DFT results

compound; space group; case; functional; remark; result; experiment
monoclinic ordered CaGa2Se1.5S2.5; Pm; -; r2SCAN; -; "mean electronic relative permittivity 5.535; long-wavelength refractive index (mean over directions) 2.353"; -
monoclinic S2 Te1; C2; [001]–[010] shear strain: +6.75%; HSE06+D3; -; lowest optical phonon at the zone centre (negative if imaginary) 106.6 cm⁻¹; -
NaAgC2; P4/mmm; -; PBEsol; -; bulk modulus 42 GPa; -
BeSO4; I-4; at 1.5 GPa; PET-MAD-S 1.6 (machine-learned potential); -; volume 11.2 Å³ per atom; BeSO4 (I-4) at ambient pressure: volume 11.59 Å³/atom (diffraction)
hexagonal Al1 La1 Ni1; P-62m; -; r2SCAN+rVV10+SOC; -; density of states within about 0.2 eV of the Fermi level 0.708 states/eV per atom; -
ilmenite-type ZnTiO3; R-3; +2.4% biaxial strain in the (0001) plane; r2SCAN+D3(BJ)-ATM; -; "lowest optical phonon at the zone centre (negative if imaginary) 131.8 cm⁻¹; mean electronic relative permittivity 5.391; long-wavelength refractive index (mean over directions) 2.322; birefringence (extraordinary less ordinary index) -0.273"; -
wulfenite (PbMoO4); I41/a; at 3 GPa; PBEsol; -; volume 14.2 Å³ per atom; PbMoO4 (I41/a) at ambient pressure: volume 14.90 Å³/atom (diffraction)
monoclinic Ca1 La1 Li1 S3; C2/m; -; PET-MAD-S 1.6 (machine-learned potential); without LO-TO splitting; highest zone-center phonon frequency 384 cm⁻¹; -
Al2BAs3; Imm2; +0.5% biaxial strain in the (100) plane; HSE06; -; calculated band gap 1.43 eV; -
Nb4B2SnGe; P-6m2; -; r2SCAN-L; -; volume 15.8 Å³ per atom; -
tetragonal Ca1 Na2 Se4 Si1; I-42m; -; r2SCAN; -; static dielectric constant 13.9; -
orthorhombic C3 Si2 Zr1; Imm2; -; PBE0-1/3; -; volume 12.0 Å³ per atom; -
AlB2P2As; Imm2; at 5 GPa; rSCAN; -; volume 14.4 Å³ per atom; -
AgBiSBr2; Cmcm; -; r2SCAN; -; "hole mass (harmonic mean over directions) 0.789 m_e; shear modulus (Hill average) 15.66 GPa; Young's modulus (Hill average) 41.35 GPa; Poisson's ratio (Hill average) 0.321; longitudinal speed of sound in a polycrystal 3.050 km/s"; -
Ti5Ru3; P4/mmm; -; r2SCAN; -; "density 7.535 g/cm³; mean distance to the nearest neighbour 2.643 Å; lattice constant a 3.071 Å; lattice constant c 12.67 Å; mean distance from the Ru site to its 8 nearest neighbours 2.648 Å"; -
tetragonal Ga1 N2 Y1; P-4m2; +0.5% uniaxial strain parallel to [100]; HSE06; -; calculated band gap 1.59 eV; -